Calculated properties

| crystal | symmetry | case | theory | Pourbaix decomposition energy at pH 7 and 1.23 V [eV per atom] | atomic fraction lost to dissolution or gas evolution at pH 7 and 1.23 V (excluding O and H) [%] | volume of oxygen-bearing solid decomposition products relative to the original volume at 1.23 V and pH 7 |
|---|---|---|---|---|---|---|
| Li2Zr5S8 | C2/m, no. 12 | pH: 7 | a Pourbaix diagram (r2SCAN, with tabulated energies of ions and oxides) | 5.85 | 67 | 0.6 |
| NaW2O6 | Fm-3m, no. 225 | pH: 7 | a Pourbaix diagram (r2SCAN, with tabulated energies of ions and oxides) | 0.19 | 100 | 0.0 |